crystal & symmetry & measured & method & theoretical band-gap energy [eV] \\
\hline
Ag$_{12}$RuO$_{4}$(PO$_{4}$)$_{3}$ & F23, No. 196 & - & r²SCAN & 0.00 \\
Cr$_{2}$VBO$_{6}$ & Pna2$_{1}$, No. 33 & - & HSE & 3.14 \\
Ra3Ba13O16 & Im-3m & - & HSE & 3.17 \\
KMgP & P4/nmm, No. 129 & - & GW (G0W0 from r2SCAN) & 2.93 \\
BaPd$_{7}$ClF$_{15}$ & Pm, No. 6 & - & r2SCAN0 & 4.26 \\
Sc$_{2}$SeS$_{2}$ & Immm, No. 71 & - & HSE & 2.14 \\
MgIn$_{14}$RuO$_{24}$ & C2, No. 5 & - & HSE & 1.78 \\
BiCdO$_{2}$Br & Amm2, No. 38 & BiCdO2Br (alloy, I4/mmm): band gap = 2.76 eV (nanostructure, diffuse reflectance) & r2SCAN+D4 & 2.17 \\
Zr$_{2}$IrAu$_{2}$In & Amm2, No. 38 & - & DFT-LDA & 0.00 \\
Mg4As2Se & Fd-3m & - & HSE & 1.17 \\
Ti8ON4 & P-4m2 & - & r²SCAN & 0.00 \\
KCuU$_{2}$V$_{2}$O$_{12}$ & P2$_{1}$/c, No. 14 & - & DD-r2SCANH with spin-orbit coupling & 3.67 \\